{"formula": "PdCu2Sn4", "sg": "C2/m, monoclinic", "xc": "DFT-PBEsol", "bulk modulus B0 [GPa]": 92}
{"formula": "B20 PtAl", "sg": "P2_13, cubic", "case": "under uniaxial strain of -2.4% in the [001] direction", "xc": "DFT-r2SCAN", "crystallographic density Dx [g/cm³]": 12.82, "average distance from each atom to its closest neighbor [Å]": 2.557, "shortest center-to-vertex distance in the Pt coordination polyhedron [Å]": 2.557, "d_max from Pt to its first coordination shell [Å]": 2.629, "mean strain normal to the load axis [%]": 0.784, "observed": "unstrained PtAl (P213): density 12.8 g/cm³ (X-ray)"}
{"formula": "Ga2Zn2O5", "sg": "P-3m1, trigonal", "xc": "TASK", "electron band mass [m_e]": 0.32}
{"formula": "AlSn2NbO6", "sg": "Amm2", "xc": "DFT-r2SCAN", "remark": "doubtful", "electron band mass [m_e]": 0.86}
{"formula": "LiTiPb2O6", "sg": "R3", "case": "+1.5% uniaxial strain along [1-100]", "xc": "DFT-HSE06", "calculated E_gap [eV]": 0.00}
{"formula": "In4P2BiSb", "sg": "Pmm2, orthorhombic", "xc": "SCAN", "formation energy from the elements [eV atom⁻¹]": -0.16}
{"formula": "selenium trioxide", "sg": "Ama2, orthorhombic", "xc": "rev-vdW-DF2", "electron band mass [m_e]": 0.59}
{"formula": "WMo2S6", "case": "2D sheet, biaxially strained in plane by +4.5%", "xc": "DFT-HSE06", "calculated E_gap [eV]": 1.12}
{"formula": "Zr5MnSb3", "sg": "P6_3/mcm, hexagonal", "case": "AFM stacking of FM (0001) layers", "xc": "DFT-PBEsol", "average volume per atom [Å3/atom]": 20.2}
{"formula": "HfSn4S4Se6", "sg": "P3m1", "xc": "optPBE-vdW", "median photon energy of the optical transitions [eV]": 3.898}
{"formula": "SrSnZr2O6", "sg": "R3", "xc": "DFT-PBEsol", "calculated E_gap [eV]": 2.81}
{"formula": "Mn2CoSi3", "sg": "Cmmm, orthorhombic", "xc": "PBEsol+SOC", "remark": "not the ground state", "DOS within ~0.2 eV of EF [states/eV per atom]": 0.742, "maximum local spin moment [μ_B]": 1.644, "largest single-atom μ_orb (magnitude) [μ_B]": 0.044}
{"formula": "Pb2STe", "sg": "I-42d, tetragonal", "xc": "GLLB-SC", "remark": "doubtful", "electron band mass [m_e]": 0.50}
{"formula": "Sn2Ge2SeTe3", "sg": "Cm, monoclinic", "xc": "DFT-PBEsol", "calculated E_gap [eV]": 0.26}
{"formula": "ZnCN2", "sg": "P63/mmc", "xc": "PET-OMat-S (machine-learned potential)", "elastic stiffness coefficient c44 [GPa]": 13.50, "Voigt-Reuss-Hill Poisson ratio ν_VRH": 0.355, "longitudinal sound velocity vl (polycrystalline) [km/s]": 5.992, "shear sound speed (polycrystalline) [km/s]": 2.837, "ΘD (elastic) [K]": 427.0}
{"formula": "Mg4HgPbSe4Te2", "sg": "Cm, monoclinic", "case": "ε_biax = +1.5% in the (010) plane", "xc": "DFT (LDA)", "orientationally averaged effective hole mass (harmonic average) [m_e]": 0.786}
{"formula": "lithium metaarsenite", "sg": "P2_1/m, monoclinic", "xc": "HSE06+D3", "calculated Eg^dir [eV]": 4.146}
{"formula": "MgSnC2N4", "sg": "R-3m, rhombohedral", "xc": "PET-OMat-S (machine-learned potential)", "formation energy from the elements [eV atom⁻¹]": -0.23}
{"formula": "Pt3Si", "sg": "Pm-3m, cubic", "xc": "DFT-r2SCAN", "crystallographic density Dx [g/cm³]": 17.44, "average distance from each atom to its closest neighbor [Å]": 2.744, "lattice constant a [Å]": 3.880, "mean distance between the platinum site and the 12 closest atoms [Å]": 2.744, "observed": "Pt3Si (phase not stated): density 17.549 g/cm³ (X-ray); Pt3Si (Pm-3m): a = 3.88 Å (nanostructure, electron diffraction and microdiffraction)"}
{"formula": "Ba3Ge2Si2", "sg": "Immm, orthorhombic", "case": "pressure: 6 GPa", "xc": "PET-OMat-S (machine-learned potential)", "average volume per atom [Å3/atom]": 26.5}
{"formula": "Ca2CoPO6", "sg": "Fm-3m, cubic", "xc": "MACE-MPA-0 (machine-learned potential)", "bulk modulus B0 [GPa]": 147}
{"formula": "C12H12Cl4N2Pd", "sg": "P-1, triclinic", "xc": "rev-vdW-DF2", "electron band mass [m_e]": 1.01}
{"formula": "Ba4AgAu2Bi", "sg": "R3m, rhombohedral", "case": "R3m ordered phase, 50% dissimilar pairs", "xc": "GAM", "remark": "doubtful: it includes the strain energy of another functional's geometry", "ΔE vs. R-3m order [meV atom⁻¹]": -6.486}
{"formula": "NaAu3MnTe4", "sg": "P-43m, cubic", "case": "at the lattice parameters of NaAu3TiTe4", "xc": "DFT-HSE06", "calculated E_gap [eV]": 0.00}
{"formula": "MoCo3Si4", "sg": "R3", "xc": "GFN1-xTB (tight binding)", "bulk modulus B0 [GPa]": 142}
{"formula": "FeCoNi2", "sg": "I4/mmm, tetragonal", "xc": "DFT-r2SCAN", "DOS within ~0.2 eV of EF [states/eV per atom]": 0.557, "Fermi-surface average of vF [10⁵ m/s]": 4.310, "spin polarisation near the Fermi level [%]": -51.74, "maximum local spin moment [μ_B]": 2.977}
{"formula": "HfZrTa6Ge4", "sg": "Amm2, orthorhombic", "xc": "optB86b-vdW", "remark": "doubtful: it includes the strain energy of another functional's geometry", "formation energy from the elements [eV atom⁻¹]": -0.44}
{"formula": "GdPd2In3", "sg": "P6/mmm", "xc": "DFT-r2SCAN", "DOS within ~0.2 eV of EF [states/eV per atom]": 0.421, "spin polarisation near the Fermi level [%]": -9.74, "maximum local spin moment [μ_B]": 6.867}
{"formula": "orthorhombic MnCoSi", "sg": "Pnma", "case": "+3% biaxial strain in the (001) plane, other dimensions held", "xc": "DFT-PBEsol", "magnetization M [μB/atom]": 1.17}
{"formula": "CrBi4Te7", "sg": "C2/m, monoclinic", "case": "ε_biax = +1.6% in the (010) plane", "xc": "MS-B86bl", "magnetization M [μB/atom]": 0.33}
{"formula": "Hf2Fe2Ir4CoNi3Ga4", "sg": "Fmm2, orthorhombic", "xc": "DFT-PBEsol", "lattice constant a [Å]": 7.912, "unit-cell parameter b [Å]": 7.922, "c [Å]": 13.68, "crystallographic density Dx [g/cm³]": 13.56, "average distance from each atom to its closest neighbor [Å]": 2.552}
{"formula": "HfZr2SiC4", "sg": "P3m1", "case": "at 2.5 GPa", "xc": "DFT-HSE06", "average volume per atom [Å3/atom]": 14.5}